DFT results

compound; space group; case; theory; remark; result; lab value
thortveitite-type scandium pyrosilicate; -; -3% biaxial strain in the (100) plane; DFT-r2SCAN; -; "lowest optical phonon frequency at Γ (imaginary shown as negative) 133.9 cm^-1; mean clamped-ion dielectric constant 3.366; static refractive index n(0) averaged over directions 1.835"; unstrained Sc2Si2O7 (thortveitite, C2/m): refractive index 1.809 (single crystal, at 589 nm, greatest principal value)
GeSi3C3Sn; R3m; -; DFT-PBEsol; -; formation energy 0.4 eV atom⁻¹; -
MgSnN2; R3m; -; DFT-r2SCAN; doubtful: the gap is so narrow that the bands may be crossed or inverted; theoretical direct band gap 0.024 eV; MgSnN2 (alloy, Fm-3m): band gap 2.3 eV
NaMgAs; F-43m; -; WC; -; V/N 23 Å³/atom; NaMgAs (P4/nmm): volume 23.26 Å³/atom (diffraction)
MgYCuP2; Cm; -; DFT (LDA); -; V/N 18 Å³/atom; -
CaAu4ZnIn; I-4m2; -; DFT-HSE06; -; bulk modulus B 93 GPa; -
Cd2MgSeTe2; Imm2; -; DFT-r2SCAN; -; "lowest optical phonon frequency at Γ (imaginary shown as negative) 35.29 cm^-1; κ_l,avg (300 K) 4.452 W m-1 K-1; isotopically pure lattice thermal conductivity κ_pure at room temperature, averaged over x, y and z 4.549 W m-1 K-1"; -
HgMn3SeTe3; P3m1; -; DFT-PBEsol; not the ground state; lowest optical phonon frequency at Γ (imaginary shown as negative) 20.32 cm^-1; -
Ba2MgTe2Cl2; I4/mmm; -; BLYP; -; "orientationally averaged effective hole mass (harmonic average) 0.522 mₑ; C11 40.65 GPa; C12 12.39 GPa; C13 16.70 GPa; C33 36.07 GPa"; -
WPd3In2; P4/mmm; -; DFT-r2SCAN; -; formation energy -0.2 eV atom⁻¹; -
SrZn2; P4/nmm; -; DFT-r2SCAN; -; "density of states N(E) averaged over approximately E_F ± 0.2 eV 0.657 states/eV per atom; isotropically averaged Drude plasma energy 4.553 eV; Drude ħω_p (ab-plane component) 5.313 eV; free-carrier plasma energy in the c direction 2.397 eV; direction-averaged resistivity scaling figure of merit (ρ_0λ) 14.06 10⁻¹⁶ Ω m²; (ρλ)_ab 10.35 10⁻¹⁶ Ω m²"; -
Sn2PbSi; C2; -; PET-MAD-S 1.6 (machine-learned potential); -; formation energy 0.2 eV atom⁻¹; -